Formula & Space group & System & measured & Method & Remark & Result \\
\hline
monoclinic NiVGe & P2$_{1}$/m, #11 & (001) surface plane, t$_{film}$ = 20.1 Å & - & LDA & - & work function 4.28 eV \\
cubic silver antimony telluride & Fd-3m, #227 & - & AgSbTe2 (Fm-3m): formation enthalpy = -44.5 kJ/mol (298 K, EMF) & r²SCAN+rVV10 & doubtful: it includes the strain energy of another functional's geometry & formation energy -0.10 eV/atom \\
tetragonal Pb$_{8}$S$_{2}$TeSe$_{5}$ & I4/mmm, #139 & - & - & MS1 & - & hole mass (harmonic mean over directions) 0.129 m_e \\
orthorhombic CaTiO3 & Pnma & - & formation enthalpy = -397.4 kcal/mol & MACE-MPA-0+D3(BJ) (machine-learned potential) & - & formation energy -3.39 eV/atom \\
perovskite rubidium calcium hydride & - & Y$_{\mathrm{Ca}}$, 7.14% Y doping & - & PBEsol & doubtful & net spin moment of the cell 0.250 μB; largest spin moment on one atom 0.042 μB \\
CaPbCu2As2F2 & Imma & - & - & MS-PBEl & doubtful: it includes the strain energy of another functional's geometry & formation energy -1.23 eV/atom \\
Nb$_{2}$MnS$_{6}$ & - & v$_{\mathrm{Nb}}^{0}$ in a sheet, cell size N$_{atoms}$ = 27 & - & r2SCAN & not the ground state & work function 5.71 eV \\
BeO & Pm-3n & F substituting for O, 1 in 24 & undoped BeO (P63mc): band gap = 10.6 eV & HSE06 & - & calculated widest gap near the Fermi level 6.636 eV; calculated gap between filled and empty levels 0.000 eV \\
Sr3Au4Al2 & C2/m & (010) surface, 4.6 Å film & - & HISS & - & calculated band gap 0.00 eV \\
tetragonal PdV & P4/nmm, #129 & (001) surface plane, t$_{film}$ = 17.8 Å & - & r2SCAN & - & density of states within about 0.2 eV of the Fermi level 1.234 states/eV per atom \\
Ag$_{3}$Au$_{8}$ & - & (100) film, ≈13-Å-thick layer, film plane {510} in the underlying cubic frame, outermost Au exchanged for Cu & - & HSE06 & - & density of states within about 0.2 eV of the Fermi level 0.205 states/eV per atom \\
rhombohedral Ba$_{3}$SiS$_{2}$O$_{3}$ & R3m, #160 & - & - & HSE06 & - & formation energy -2.50 eV/atom \\
orthorhombic Nb$_{5}$Ge & Cmmm, #65 & (010) surface plane, t$_{film}$ = 13.5 Å & - & r2SCAN & - & density of states within about 0.2 eV of the Fermi level 1.038 states/eV per atom \\
trigonal In$_{3}$Pt$_{2}$ & P-3m1, #164 & Li$_{\mathrm{In}}$ (11-fold site), 1 out of 18 & - & PBEsol & - & density of states within about 0.4 eV of the Fermi level 0.257 states/eV per atom \\
tetragonal AlPdPt$_{2}$ & P4/mbm, #127 & Zn$_{\mathrm{Al}}$, 1 out of 8 & - & SevenNet-0 (machine-learned potential) & doubtful: it relaxed to a cell whose proportions differ from the given one's by over 8% & substitution energy 1.41 eV \\
β-TaNO & P21/c & Pt substituting for Ta, 1 in 8 & - & PBEsol & - & net spin moment of the cell 1 μB; largest spin moment on one atom 0.417 μB \\
orthorhombic VTiZr$_{3}$N$_{5}$ & Imm2, #44 & - & - & LDA & not the ground state & magnetic moment 0.12 μB/atom \\
tetragonal Ni$_{4}$TiP$_{2}$ & P4$_{2}$/mnm, #136 & (001) surface plane, t$_{film}$ = 3.5 Å & - & HISS & doubtful: it includes the strain energy of another functional's geometry & surface energy 2.04 J/m2 \\
cubic BiRu$_{2}$Sc & Fm-3m, #225 & (110) surface plane, t$_{film}$ = 6.8 Å & - & PBEsol & - & density of states within about 0.2 eV of the Fermi level 0.962 states/eV per atom \\
Rb2MnF5 & P4/mmm & - & ordered moment = 3.3 μB (for Mn, give or take 0.1, by neutron diffraction, on a powder) & HSE06 & - & calculated widest gap near the Fermi level 4.156 eV; calculated gap between filled and empty levels 4.156 eV; largest spin moment on one atom 3.461 μB \\
Bi$_{2}$Sb$_{2}$S$_{3}$Se$_{3}$ & - & P$_{\mathrm{Sb}}$ (6-fold site) in a sheet, 1 out of 12 & - & PBEsol & doubtful & ionization potential 5.50 eV \\
trigonal Ni$_{2}$CoMo$_{2}$Si$_{4}$ & P-3m1, #164 & (11-20) surface plane, t$_{film}$ = 3.8 Å & - & PBEsol & - & work function 4.70 eV \\
monoclinic ScSeS & C2/m, #12 & (001) surface plane, t$_{film}$ = 5.0 Å & - & PBEsol & - & surface energy 0.25 J/m2 \\
triclinic LaCsTeS & P1, #1 & - & - & HSE06 & - & calculated band gap 2.59 eV \\
tetragonal Al$_{2}$Pd$_{9}$Ti & P4/mmm, #123 & - & - & HISS & - & density of states within about 0.4 eV of the Fermi level 0.378 states/eV per atom \\
GeTe & - & sheet & - & LDA & doubtful & electron affinity 3.90 eV \\
hexagonal Cu$_{2}$Nb & P6$_{3}$/mmc, #194 & - & - & PET-MAD-S 1.6 (machine-learned potential) & - & lowest optical phonon at the zone centre (negative if imaginary) 94.30 cm⁻¹ \\
AlB2-type titanium diboride & P6/mmm, #191 & Cd$_{\mathrm{Ti}}$, 1 out of 8 & - & r2SCAN & - & substitution energy 6.88 eV \\
rock-salt magnesia & - & Ge$_{\mathrm{Mg}}$, 1 out of 27 & undoped MgO (rock-salt, Fm-3m): band gap = 8.0 eV (approximate value) & PBE0 & - & calculated widest gap near the Fermi level 4.605 eV; calculated gap between filled and empty levels 4.605 eV \\
tetragonal Ga$_{4}$Zn$_{3}$AgLa$_{2}$ & P-4m2, #115 & v$_{\mathrm{Zn}}^{0}$ (5-fold site), 30-atom supercell, referenced to the pure elements & - & SOGGA & doubtful: it includes the strain energy of another functional's geometry & formation energy 1.47 eV \\
hexagonal SnNiY & P-62m, #189 & (10-10) surface plane, t$_{film}$ = 12.5 Å & - & LDA & - & calculated band gap 0.00 eV \\
BaSrLa2V2O8 & Amm2 & - & - & WC & - & density of states within about 0.4 eV of the Fermi level 0.303 states/eV per atom; spin polarisation near the Fermi level 79.00 %; largest spin moment on one atom 1.678 μB \\